SrPdO$_{3}$ (2 1 0) surface [Pnma, #62] by r2SCAN+rVV10 (remark: perhaps lowered by a distortion) => γ$_{surf}$ 1.67 J/m^2
CuCoO$_{2}$ [P6$_{3}$/mmc, #194] by r2SCAN+U with the gap of HSE06, with independent particles => k (film, λ = 248 nm) 1.70, thin-film refractive index (n) at λ = 248 nm 2.91
Mo$_{7}$Re$_{4}$RuAl$_{2}$ (0 0 1) surface [P4/mmm, #123] by DFT-r2SCAN => γ$_{surf}$ 2.50 J/m^2
B19 MoRh [Pmma, #51] by DFT-r2SCAN => average volume per atom 14.5 A^3/atom
Al$_{2}$CS [I-42d, #122], temperature: 300 by DFT-HSE06 => lattice thermal cond. κ$_{latt}$ ∥ c (T = 300 K, HSE06, Boltzmann eq.) 67.26 W/m·K
Cu2HfSe3 [C2/m], temperature: 600, bands: hse06, carriers: holes, doping: 19 by phonons at Γ and the response to a field (r2SCAN+rVV10) => static dielectric constant used in AMSET 14.4, effective polar optical phonon energy 23 meV
AlN [Pbam] by DFT-HSE06 => calculated min. direct gap 5.46 eV; vs expt.: AlN (F-43m): smallest direct gap 5.93 eV (film, spectroscopic ellipsometry)
Ag2WSe4 [I-42m], element: Ag by r2SCAN+rVV10, harmonic => single-axis r.m.s. atomic displacement √⟨u²⟩ of Ag at T = 298 K (r2SCAN meta-GGA) 0.173 Å
CaMgS2 [R-3m] by DFT-r2SCAN => enthalpy of formation -2.04 eV/atom
SrBiSb [Cmmm, #65] by r2SCAN+rVV10 => net spin moment 0.00 μB per atom
NaBa2InTe3 [R3m] by DFT-r2SCAN => K$_{0}$ 15 GPa
β-GaSe by DFT-r2SCAN => net spin moment 0.00 μB per atom
La$_{2}$MgSiO$_{6}$ (11-20) surface [R-3, #148] by DFT-r2SCAN (remark: may be polar) => γ$_{surf}$ 2.61 J/m^2
Ca$_{2}$Ge$_{3}$O$_{8}$ [R-3m, #166], temperature: 300 by Boltzmann equation in the hybrid HSE06 => directionally averaged HSE06 κ$_{L}$ at 300 K 15.1 W/m·K, lattice thermal conductivity along the least conductive direction at 300 K (BTE, HSE06) 11.88 W/m·K, anisotropy factor κ$_{lat}$(max)/κ$_{lat}$(min) at T = 300 K from the BTE with the HSE06 hybrid functional 1.41, phonon ⟨Γ/ω⟩ at 300 K (HSE06, BTE) 1.45 %, relative weight of the Wigner coherence term in κ$_{lat}$ at 300 K (BTE with the HSE06 hybrid functional) 3.13 %
Na$_{6}$LiSc$_{14}$As$_{7}$S$_{14}$ (11-26) surface [R-3, #148] by DFT-r2SCAN => γ$_{surf}$ 0.70 J/m^2
Mg2TeSe [P63/mmc] by r2SCAN+rVV10 => average volume per atom 23.1 A^3/atom